1. CoNiSi4 [Imma], neutral Ni vacancy (site 2 of 2), 24-atom cell, from the pure elements: DFT (PBEsol) (remark: doubtful: it includes the strain energy of another functional's geometry) E_form 2.9 eV
2. rhombohedral GaAlO3 [#148], Si substitutional on Al (Si_{Al}), 1 in 8: DFT-LDA (remark: doubtful: it includes the strain energy of another functional's geometry) ΔE_sub 3.6 eV
3. Mg2SnO4 [Pbam], (010) surface, 14.7 Å film: DFT (PBE) E_vac − E_VBM 6.7 eV
4. rhombohedral HfSiC2(11-20) slab [#160], 11.5 Å film: HSE06@PBE E_vac − E_VBM 4.0 eV
5. rhombohedral InGaS3(11-20) slab [#161], 12.7 Å film: PBEsol+D3(BJ) electron affinity (EA) 5.0 eV
6. rhombohedral Cd2AsBr [#160]: PET-OMat-S+D3(BJ) (machine-learned potential) lowest zone-centre optic mode frequency (negative when imaginary) 29.40 cm⁻¹
7. TiSnSSe3 [Pm]: r2SCAN+D3(BJ) lattice parameter a 6.028 angstrom, cell length b 3.639 angstrom, c 6.454 angstrom, density 5.110 g/cc, mean nearest-neighbour (NN) spacing 2.537 angstrom, conventional unit-cell parameter β 90.69 degrees
8. K2MoCl6 [Fm-3m], (111) surface, 11.2 Å film: DFT (PBEsol) E_vac − E_F 5.1 eV
9. 1T-SnSe2 [#164], two-dimensional structure, 2 layers: DFT-LDA cleavage energy 0.3 J m⁻²
10. monoclinic MoSSe [#8], two-dimensional structure, 2 layers: r2SCAN+rVV10 cleavage energy 0.4 J m⁻²
11. ferroelectric LiNbO3, neutral Li vacancy defect (Vac_{Li}), 40-atom cell: DFT (PBEsol) total spin magnetic moment of the cell 1 μB, maximum atom-resolved spin moment 0.096 μB
12. CrO3 [Ama2], neutral Cr vacancy, 32-atom cell, O-rich: r2SCAN meta-GGA (remark: doubtful: it includes the strain energy of another functional's geometry) E_form 2.6 eV
13. wurtzite ZnSe [P63mc], neutral Zn-on-Se antisite, 36-atom cell: DFT (PBE) (remark: doubtful) total spin magnetic moment of the cell 0.477 μB, maximum atom-resolved spin moment 0.088 μB
14. Si4SnGe3 [P21/m]: DFT (PBE) ΔH_mix relative to SiSn (R-3m) and SiGe (R-3m) 19.37 meV per atom
15. 2H-WTe2 [P63/mmc], sheet, 2 layers: vdW-DF-cx calculated bandgap 1.0 eV; vs expt.: WTe2 (Pmn21): band gap = 0.07 eV (nanostructure, 1 layer, micro-focus laser ARPES at 30-40 K)
16. orthorhombic Ta2O5(010) slab [#65], 6.5 Å film: MACE-MPA-0 (machine-learned potential) γ_surf 0.7 J m⁻²
17. corundum-type Rh2O3, Ni substitutional on Rh (Ni_{Rh}), 1 in 16: DFT (PBEsol) ΔE_sub -0.3 eV
18. rock salt LiH: DFT (PBE) mean atomic volume 8 Å3/atom; vs expt.: volume = 8.16 Å³/atom (diffraction)
19. monoclinic NiZnS4(010) slab [#14], 11.4 Å film: DFT (PBEsol) γ_surf 0.3 J m⁻²
20. trigonal Co2PtSi6(10-10) slab [#164], 13.2 Å film: PET-OMat-S (machine-learned potential) γ_surf 1.5 J m⁻²
21. 1T-SnSSe, two-dimensional structure, 1 layer: DFT-LDA (remark: doubtful) electron affinity (EA) 5.7 eV
22. beta-MgCl2 [P-3m1], sheet, 1 layer: rev-vdW-DF2 hole eff. mass (directional harmonic avg.) 0.955 m₀
23. trigonal In3P2As(11-20) slab [#156], 6.2 Å film: r2SCAN meta-GGA E_vac − E_VBM 5.3 eV
24. monoclinic Co3Ni2Si10(001) slab [#12], 8.0 Å film: r2SCAN+rVV10 density of states within about 0.2 eV of the Fermi energy 0.472 states/eV per atom